First-principles data

Within GGA-PBE, Cd2SnO4 (space group Imma, No. 74) (fixed Zn2SnO4 cell) is found to have an electron effective mass m* of 0.22 mₑ. In experiments on Cd2SnO4 (alloy, Fd-3m), the electron mass is 0.33 m_e (film, conductivity). Within PBE+D3, LiGaGe-type LiZnSb (at 3 GPa) (remark: doubtful) is found to have an electron effective mass m* of 0.13 mₑ. ordered Sn0.5Si0.5S2 (space group C2, No. 5) was studied in GGA-PBEsol, where its electron effective mass m* equals 0.62 mₑ. Within r²SCAN, Pb6S5Se (space group P-3m1, No. 164) ((0001) biaxial strain, ε_∥ = +4.5%, ε_⊥ = 0) is found to have an electron effective mass m* of 0.19 mₑ. In3AlO6 (space group R3) was studied in GGA-PBE, where its electron effective mass m* equals 0.18 mₑ. Within mBJ, spinel Ni2GeO4 ((001) biaxial strain, ε = +1.5%) is found to have an electron effective mass m* of 0.42 mₑ. Al7As6Sb (space group R3m, No. 160) was studied in GGA-PBE, where its electron effective mass m* equals 0.33 mₑ. PbSrZrSnO6 (space group P4/mmm, No. 123) was studied in GGA-PBEsol, where its electron effective mass m* equals 0.42 mₑ.